DFT results

Compound & Symmetry & System & Theory & Result & measured \\
\hline
anti-rutile dititanium nitride & - & +2.4% uniaxial strain along [110] & DFT (PBE) & average DOS within approximately ±0.2 eV of the Fermi level 0.487 states/eV per atom & - \\
rhombohedral lithium indium diselenide (LiInSe2) & R-3m, #166 & - & DFT (PBEsol) & calculated energy gap 0.78 eV & LiInSe2 (Pna21): band gap 2.86 eV \\
halite (sodium chloride) & - & -0.75% biaxial strain in the (001) plane & DFT-LDA & lowest q = 0 optical phonon frequency ν_opt (minus sign if imaginary) 189.7 1/cm & - \\
B2 W0.5Mo0.5 & - & - & DFT (r2SCAN) & average DOS within approximately ±0.2 eV of the Fermi level 0.467 states/eV per atom; mean carrier speed at the Fermi energy 6.577 10⁵ m/s; polarization-averaged intraband plasma energy 7.352 eV; ⟨ρλ⟩ (orientational average) 7.513 10⁻¹⁶ Ω m² & - \\
Be & P63/mmc & at 6 GPa & DFT-LDA & average DOS within approximately ±0.2 eV of the Fermi level 0.049 states/eV per atom & - \\
fcc silver & - & - & DFT (r2SCAN) & electron-phonon coupling parameter 0.140; electron mean free path at 300 K 49.45 nm & electron–phonon coupling constant 0.1 (empirical, from tunnelling, Tc and specific heat) \\
cubic LiIn & Pm-3m, #221 & - & DFT (PBEsol) & average DOS within approximately ±0.2 eV of the Fermi level 0.294 states/eV per atom; polarization-averaged intraband plasma energy 8.019 eV; ⟨ρλ⟩ (orientational average) 9.783 10⁻¹⁶ Ω m² & - \\
rhombohedral BAlN2 & R3m, #160 & - & DFT (PBEsol) & atomic volume 8.2 Å³ per atom & - \\
Mg2STe & P-4m2 & - & DFT (PBEsol) & average electron effective mass 0.25 m_0 & - \\
AlBP2 & R3m & - & PET-OMAD-S (machine-learned potential) & modulus of rigidity (Hill average) 63.34 GPa; E_Hill 158.0 GPa; elastic constant C11 174.3 GPa; elastic constant C12 57.40 GPa; elastic constant C13 54.85 GPa; elastic constant C33 271.4 GPa & - \\
hexagonal ordered Mg0.5Zn0.5O & P-6m2, #187 & -1% biaxial strain in the (0001) plane & rigid-ion Morse (force field) & ΔE vs. the undeformed cell 2.045 meV/atom; average in-plane stress (σxx + σyy)/2 (tensile > 0) -3.059 GPa & - \\
Li2PtGa & F-43m & - & DFT (PBEsol) & mass per unit volume 8.613 g/cm^3; nearest-neighbor distance averaged over all atoms 2.594 Å; unit-cell parameter a 5.990 Å; mean Ga-site bond distance (CN = 8) 2.594 Å & a = 6.069 Å (diffraction) \\
B2 ScRu & Pm-3m, #221 & - & DFT-LDA & elastic constant C44 48.38 GPa; ν_VRH 0.341; polycrystalline longitudinal sound velocity 5.606 km/s; transverse acoustic velocity vT in polycrystalline form 2.755 km/s; θD from the mean sound velocity 370.3 K & - \\
hexagonal AgAl & P6_3/mmc, #194 & - & DFT (PBEsol) & calculated energy gap 0.00 eV & - \\
rhombohedral aluminum carbide & - & +2.25% uniaxial strain along [0001] & DFT (PBEsol) & atomic volume 11.7 Å³ per atom & unstrained Al4C3 (R-3m): volume 11.42 Å³/atom (diffraction) \\
trigonal ordered AlP0.5As0.5 & P3m1, #156 & - & DFT (PBEsol) & atomic volume 21.6 Å³ per atom & - \\
TiWC & P3m1 & - & DFT (PBEsol) & atomic volume 12.3 Å³ per atom & - \\
zinc-blende boron arsenide & - & +1.2% uniaxial strain along [111] & GW (G0W0 from PBE) & calculated energy gap 1.74 eV & unstrained BAs (zincblende, F-43m): band gap 1.83 eV (single crystal, UV-Vis transmission) \\
antifluorite beryllium carbide & - & -1.5% biaxial strain in the (001) plane & DFT (PBEsol) & calculated minimum direct band gap 4.029 eV & - \\
InGaN2 & P3m1 & -2% biaxial strain in the (0001) plane & PET-MAD-S 1.6+D3(BJ) (machine-learned potential) & atomic volume 12.9 Å³ per atom & - \\
L12 ZrIr3 & Pm-3m & - & revPBE & average DOS within approximately ±0.2 eV of the Fermi level 0.726 states/eV per atom; mean carrier speed at the Fermi energy 4.935 10⁵ m/s & - \\
antifluorite rubidium selenide & Fm-3m, #225 & - & PBE0@PBE & calculated energy gap 3.44 eV & - \\
monoclinic ordered Zn0.25Cd0.75Se & Cm, #8 & - & PET-OMAD-S (machine-learned potential) & transverse acoustic velocity vT in polycrystalline form 1.718 km/s; θD from the mean sound velocity 192.8 K & - \\
tetragonal SrLa & P4/mmm, #123 & - & DFT-LDA & atomic volume 39.0 Å³ per atom & - \\